We ran DFT-r2SCAN on double perovskite Ba2MgWO6 (Fm-3m) (structure relaxed with r2SCAN+rVV10) and found that its high-frequency dielectric constant is 4.24.
We ran r2SCAN+D3 on Ca2AlTaO6 (P21/c) and found that its high-frequency dielectric constant is 4.00.
We ran PBE0 on Be2SiO4 (R-3) and found that its high-frequency dielectric constant is 2.70.
We ran r2SCAN with independent particles and r2SCAN's gap on ferroelectric LiNbO3 (R3c) (on the r2SCAN structure) and found that its high-frequency dielectric constant is 5.20. Experimentally, LiNbO3 (R3c) has an electronic permittivity of 4.5 (single crystal, at 1060 nm, square of refractive index at 1.06 um).
We ran r2SCAN+rVV10 with independent particles and G0W0's gap on CsCl-type CsI (Pm-3m) (on the r2SCAN+rVV10 structure) and found that its high-frequency dielectric constant is 3.06. Experiment gives it an electronic permittivity of 3.04 (infrared optical spectra).
When gahnite (ZnAl2O4) is calculated with RPBE, the high-frequency dielectric constant is 3.49.
We ran HSE06+D3 on BiTeI (P3m1) and found that its high-frequency dielectric constant is 11.8. In the lab, it shows an electronic permittivity of 19 (in the basal plane).
We ran B3LYP on cubic double perovskite Ba2ZnWO6 and found that its high-frequency dielectric constant is 4.28.
When α-LiIO3 is calculated with RPBE, the high-frequency dielectric constant is 3.07. In experiments on LiIO3 (P63), the electronic permittivity is 3.06 (along c, measured optical dielectric tensor).
We ran B3LYP on NiO (Fm-3m) and found that its high-frequency dielectric constant is 5.57. In experiments on NiO (Fm-3m), the electronic permittivity is 5.25 (at room temperature, by infrared reflectivity, on a single crystal).
When columbite-type MgNb2O6 is calculated with r2SCAN+D3, the high-frequency dielectric constant is 4.57.
When defect stannite HgIn2Te4 (structure relaxed with r2SCAN+rVV10) is calculated with r2SCAN+rVV10 with independent particles and HSE06's gap, the high-frequency dielectric constant is 9.63. In experiments on it, the electronic permittivity is 8.53 (defect stannite, single crystal, along c, 300 K, infrared reflectivity).
We ran r2SCAN with spin-orbit coupling, by independent particles and with the shift to HSE06's gap on beta-CdP2 (r2SCAN-optimized structure) and found that its high-frequency dielectric constant is 8.45. When CdP2 (tetragonal) is measured, the electronic permittivity is 8.1 (single crystal, in the basal plane, 300 K, infrared reflectivity oscillator fit).
When Na2W2O7 (Cmce) is calculated with PBE0, the high-frequency dielectric constant is 2.91.
We ran DFT-PBEsol on tetragonal scheelite BiVO4 (I41/a) and found that its high-frequency dielectric constant is 7.20.
When MnWO4 (P2/c) is calculated with HSE06+D3 (remark: D3 may have made this false), the high-frequency dielectric constant is 4.75. When it is measured, the electronic permittivity is 6.25 (monoclinic wolframite-type, single crystal, along c, 10 K, polarized infrared reflectivity).
We ran r2SCAN0 on TbPO4 (I41/amd) and found that its high-frequency dielectric constant is 2.94.
When PbF2 (Fm-3m) is calculated with B3LYP, the high-frequency dielectric constant is 2.97. When PbF2 (Fm-3m) is measured, the electronic permittivity is 2.9 (fluorite, approximate value).
When BiSbTeSe2 (R3m) is calculated with r2SCAN+D3, the high-frequency dielectric constant is 21.0. As measured, BiSbTeSe2 (alloy, R-3m) has an electronic permittivity of 35 (in the basal plane, infrared reflectance and interference fringes).
When Sr(NO3)2 (Pa-3) is calculated with DFT-PBEsol, the high-frequency dielectric constant is 2.61. As measured, it has an electronic permittivity of 2.46.
We ran DFT-PBEsol on LiF (Fm-3m) (on the r2SCAN structure) (remark: on the structure from r²SCAN) and found that its high-frequency dielectric constant is 2.09. Measurements on it find an electronic permittivity of 1.92 (rock salt).
When wurtzite ZnS (P63mc) is calculated with revPBE, the high-frequency dielectric constant is 5.76. In experiments on ZnS (phase not stated), the electronic permittivity is 5.17.
We ran PBE+D3 on Mg4Nb2O9 (P-3c1) and found that its high-frequency dielectric constant is 4.05.
When NaCl-type BaO is calculated with B3LYP, the high-frequency dielectric constant is 3.60. In the lab, it shows an electronic permittivity of 4 (square of refractive index).